First-principles data

compound  space group  system  measured  method  bulk modulus [GPa]
GaBAsSb  R3m  (0001)-plane biaxial strain: +2.4%  -  GGA-PBEsol  69
Li7Mg  P-6m2  -  -  GGA-PBEsol  16
cubic Laves phase LaIr2  -  -  -  GGA-PBEsol  196
AlB2-type ZrB2  P6/mmm  -  bulk modulus 240.1 GPa (single crystal, 300 K, rectangular parallelepiped resonance)  GGA-PBEsol  251